Calculated properties

compound; symmetry; system; method; remark; result; experimental value
monoclinic AlAuCs2H6; Cm; -; hybrid DFT (HSE06); -; "calculated smallest direct gap 5.030 eV; m_h* (harmonic average over directions) 1.519 m0; Voigt–Reuss–Hill shear modulus 3.35 GPa; Hill Young's modulus E_H 8.73 GPa; Poisson's ratio from the Hill-averaged bulk and shear moduli 0.302; speed of sound (longitudinal, polycrystalline) 1.783 km s⁻¹"; -
tetragonal MgBaO2; P4/nmm; pressurized to 8 GPa; SCAN0; -; calculated smallest direct gap 5.445 eV; -
trigonal Ga2In2S3Se; P3m1; -; HSE06+D3; -; calculated smallest direct gap 1.918 eV; -
monoclinic InSnRbBr4Cl2; C2; -2.4% biaxial strain parallel to (001); vdW-DF-cx; -; calculated smallest direct gap 2.333 eV; -
diamond-cubic Ge; Fd-3m; pressurized to 1 GPa; DFT-LDA; -; calculated smallest direct gap 0.434 eV; -
orthorhombic CaK2H3F; Immm; -1% biaxial strain parallel to (001); DD-r2SCANH; -; calculated smallest direct gap 6.500 eV; -
rhombohedral HgCd3S3Te; R3m; -; hybrid DFT (HSE06); -; calculated smallest direct gap 1.191 eV; -
tetragonal Y3Sc5N8; P4mm; -; hybrid DFT (HSE06); -; calculated smallest direct gap 0.993 eV; -
monoclinic Ag4SrBa3Se6; Cm; -; AM05; -; calculated smallest direct gap 1.009 eV; -
monoclinic InCl2Br; C2/m; +3% shear deformation between [010] and [001]; rVV10; -; calculated smallest direct gap 2.617 eV; -
trigonal HgSe; P3221; -2.25% [1-100] uniaxial strain; hybrid DFT (HSE06); -; calculated smallest direct gap 2.055 eV; unstrained HgSe (F-43m): band gap = 0.0 eV (zero-gap material)
rhombohedral SiP; R-3m; -; GW (G0W0@HSE06); -; calculated smallest direct gap 2.955 eV; SiP (Cmc21): band gap = 1.71 eV
rhombohedral TiSi3C4; R3m; pressurized to 4 GPa; DFT (PBEsol); -; calculated smallest direct gap 1.550 eV; -
tetragonal In2Se5; I4/m; -; MS-PBEl; -; calculated smallest direct gap 1.757 eV; -
tetragonal BiAgOTe; P4/nmm; -; HISS+SOC; -; calculated smallest direct gap 0.674 eV; -
RbKZnSn; P21/m; +3.6% biaxial strain in the (001) plane; hybrid DFT (HSE06); doubtful: the k-points may have missed a band edge, or a crossing of bands; calculated smallest direct gap 1.003 eV; -